| crystal | symmetry | system | functional | cell volume per atom [A^3/atom] | observed |
|---|---|---|---|---|---|
| C5H10CdN4O4S2 | P212121 | at 4 GPa | CHGNet 0.3.0+D3(BJ) (machine-learned potential) | 9 | - |
| ordered Mg$_{0.5}$Cd$_{0.5}$Se | P4/mmm | - | r²SCAN | 22 | - |
| WSeTe | P63mc | - | rev-vdW-DF2 | 23 | - |
| silver orthoarsenate | R3c | -0.5% [11$\bar{2}$0] uniaxial strain | MACE-MPA-0 (machine-learned potential) | 15 | unstrained Ag3AsO4 (P-43n): volume 14.31 Å³/atom (diffraction) |